Calculated properties

[DSH] Pb4GeTe5 (I4/mmm): theoretical band gap = 0.93 eV
[DSH] MgCd4S2Te3 (R3m): theoretical band gap = 1.32 eV
[r2SCAN-L] Mg2Zn5O7 (R3m): theoretical band gap = 1.25 eV
[HSE06 hybrid DFT] Ga3PAs2 (Cmc21), on the lattice of Al3PAs2: theoretical band gap = 1.67 eV
[HSE06 hybrid DFT] BeCuSn2As4 (I-42m): theoretical band gap = 0.00 eV
[evGW0@r2SCAN] GaSeH (P1): theoretical band gap = 3.09 eV
[HSE06 hybrid DFT] TiAu2Ga (P63/mmc), on the lattice of TiPt2Ga: theoretical band gap = 0.00 eV
[optPBE-vdW] Hg3MgSe2Te2 (R3m): theoretical band gap = 0.00 eV
[HSE12s] Ti3Cu (Fm-3m), on the lattice of Ti3Ir: theoretical band gap = 0.00 eV
[DD-RSH-CAM] BiSbS2F2 (Pmn21): theoretical band gap = 2.56 eV
[DFT (PBEsol)] HfCu (P4/nmm): theoretical band gap = 0.00 eV
[r2SCAN meta-GGA] IrLiIn2 (Fm-3m), on the lattice of IrRhIn2: theoretical band gap = 0.00 eV
[HSE06 hybrid DFT] In2CdF4 (I4/mmm), +3.6% biaxial strain in the (001) plane: theoretical band gap = 1.43 eV
[HSE06 hybrid DFT] Sn3SiS8 (P-4): theoretical band gap = 3.23 eV
[mBJ] YInO3 (R3c): theoretical band gap = 4.59 eV [experiment: YInO3 (P63cm): band gap = 3.8 eV (powder, diffuse reflectance edge)]
[r2SCAN meta-GGA] LuSc3S4F4 (I4mm): theoretical band gap = 1.19 eV
[HSEsol] TaNi2 (Fd-3m): theoretical band gap = 0.00 eV
[r2SCAN+rVV10] Ru3Al2Si (Cmmm): theoretical band gap = 0.00 eV
[HSE06+D3(BJ)] Bi3AlSe6 (R3m): theoretical band gap = 0.67 eV
[r2SCAN meta-GGA] LaScIn (P4/nmm): theoretical band gap = 0.00 eV
[M05-2X] Mg3Zn2S3Se2 (R3m), -2.25% uniaxial strain along [1-100]: theoretical band gap = 5.46 eV
[r2SCAN+rVV10] PdNiIn3 (P3m1): theoretical band gap = 0.00 eV
[DFT (PBEsol)] B5N4As (I-4), on the lattice of B5N4P: theoretical band gap = 2.89 eV
[B3LYP] Al2BP2As (P3m1), -0.5% biaxial strain in the (0001) plane: theoretical band gap = 2.47 eV
[DFT (PBEsol)] Nb3Mo3SnGe (R3): theoretical band gap = 0.00 eV
[HSE06 hybrid DFT] Li7TaO6 (R3), +1.2% biaxial strain in the (0001) plane: theoretical band gap = 5.62 eV
[HSE06 hybrid DFT] RaAlInTe4 (I222), +2.4% uniaxial strain along [100]: theoretical band gap = 2.03 eV
[r2SCAN meta-GGA] Ba4Li3AgP4 (Imm2): theoretical band gap = 1.07 eV
[HISS] Ti6GaSb (Pm-3): theoretical band gap = 0.00 eV
[DFT-LDA] 1T-platinum disulfide (P-3m1), +1.5% biaxial strain in the (10-10) plane: theoretical band gap = 0.00 eV [experiment: unstrained PtS2 (P-3m1): band gap = 0.7 eV (powder, quoted from Hulliger)]
[HSE12] Ba5In (P4/mmm), -1.2% biaxial strain in the (100) plane: theoretical band gap = 0.00 eV
[HSEsol+SOC] GaGeSi6 (R3): theoretical band gap = 0.00 eV